First-principles data

We ran r²SCAN+rVV10 on rhombohedral Al$_7$As$_6$P [R3m] and found that its orientationally averaged effective hole mass (harmonic average) is 0.292 m0.

When monoclinic magnesium nickel silicide (Mg$_2$Ni$_2$Si$_3$) [C2/m] is calculated with rSCAN, the density of states within about 0.2 eV of the Fermi energy is 0.280 states/eV per atom.

When trigonal S$_6$Se$_2$Ti$_3$V [P3m1] is calculated with DFT-r2SCAN, the net spin moment is 0.08 μB per atom.

When monoclinic Ru-Bi compound RuBi$_2$ [C2/m] is calculated with DFT-HSE06, the theoretical E$_{gap}$ is 0.00 eV.

When trigonal cadmium nickel bromide (CdNi$_2$Br$_6$) [P-31m] is calculated with DFT-HSE06, the theoretical E$_{gap}$ is 3.51 eV.

When CaSn2Te3 [P-3m1] is calculated with optB86b-vdW, the median optical transition energy is 2.458 eV.

When monoclinic Bi$_4$GeS$_7$ [Cm] is calculated with r²SCAN+rVV10 (remark: doubtful), the orientationally averaged effective hole mass (harmonic average) is 0.516 m0.

We ran DFT-r2SCAN on tetragonal silver zinc gallium telluride (AgZn$_2$GaTe$_4$) [I-42m] and found that its atomic volume is 29.6 Å^3/atom.

We ran DFT-HSE06 on monoclinic copper indium iodide (CuInI$_4$) [C2/m] (external pressure of 4 GPa) and found that its theoretical smallest direct gap is 0.624 eV.

We ran SOGGA on rhombohedral C$_4$OTi$_5$ [R-3m] and found that its formation energy per atom is -1.28 eV atom⁻¹.

When ScTe [P63/mmc] is calculated with DFT-PBEsol, the density of states within about 0.2 eV of the Fermi energy is 0.551 states/eV per atom.

We ran DFT-r2SCAN on monoclinic HNaO and found that its atomic volume is 10.5 Å^3/atom. In experiments on it, the volume is 10.98 Å³/atom (diffraction).